| Compound | Space group | System | Functional | Remark | Result | measured |
|---|---|---|---|---|---|---|
| SSeSn | P6₃mc | 2D sheet, 4 layers | optB86b-vdW | doubtful | E_vac − E_CBM 6.04 eV | - |
| Sb₄SeTe₅ | C2/m | 2D sheet, 2 layers | DFT (LDA) | - | IP 5.06 eV | - |
| GeS₂ (germanium disulfide) | P4₂/nmc | - | PET-OMat-S+D3(BJ) (machine-learned potential) | - | volume 21.6 Å³/atom | GeS2 (I-42d): volume = 22.88 Å³/atom (diffraction) |
| Sn2Sb2Se5 | Cm | (010) surface, 11.8 Å film | HSEsol | - | calculated minimum direct band gap 1.525 eV | - |
| HfO₂ (hafnium oxide) | - | (100)-oriented film, about 10 Å thick, with S for the outermost O | HSE06@PBE | - | IP 7.24 eV | - |
| Fe₄Ni | C2/m | - | DFT-PBEsol | - | cell length a 11.61 Å; b 3.976 Å; c-axis length 2.429 Å; density ρ 8.430 g/cm^3; mean distance to the closest neighbouring atom 2.421 Å; conventional unit-cell parameter β 97.72 degrees | - |
| Ge₂Sc₂Te₅ | P3̄m1 | - | rev-vdW-DF2 | - | cell length a 4.168 Å; c-axis length 17.07 Å | - |
| As₂PbPd₂ | P4/nmm | (100) facet, 4.4 Å film | DFT-PBE | - | DOS within ~0.2 eV of EF 0.465 states/eV per atom | - |
| NiPtTe₂ | R3m | V_{Te}[0] defect (next to 3 Ni), under +1.5% of biaxial strain in the (0001) plane, 28-atom cell, from the pure elements | MACE-MPA-0 (machine-learned potential) | doubtful: it includes the strain energy of another functional's geometry | energy of formation 1.83 eV | - |
| As₃Ga₄In₂P₂Sb | P1 | - | HSE06@PBE | - | calculated bandgap energy 0.90 eV | - |
| Li₅O₅Ta | C2/m | Taᵢ[0] defect, 33-atom cell, from the pure elements | MACE-MPA-0 (machine-learned potential) | - | energy of formation 4.80 eV | - |
| MnV | Pm3̄m | - | DFT-PBEsol | - | cell length a 2.837 Å; density ρ 7.698 g/cm^3; mean distance to the closest neighbouring atom 2.457 Å; minimum interatomic distance 2.457 Å | a = 2.9 Å (diffraction) |
| trigonal tellurium | - | (0001) facet, 17.9 Å film | DFT-PBE | - | WF 4.98 eV | Te (A8, P3121): work function = 4.76 eV (photoelectric) |
| Si (silicon) | P1̄ | V_{Si}[0] defect (site 3 of 4), 32-atom cell, from the pure elements | DFT-PBE | doubtful: it includes the strain energy of another functional's geometry | energy of formation 2.50 eV | - |
| CsKH2F4 | I422 | - | HSE06@PBE | - | calculated bandgap energy 8.62 eV | - |
| Co4NiSi10 | C2/m | Pt substituting for Co (site 2 of 2), 25% Pt | DFT-PBE | - | cell length a 12.74 Å; b 3.828 Å; c-axis length 9.471 Å; mean dopant–neighbour distance over the 8 closest atoms 2.492 Å; relative variation of the volume per atom 5.237 % | - |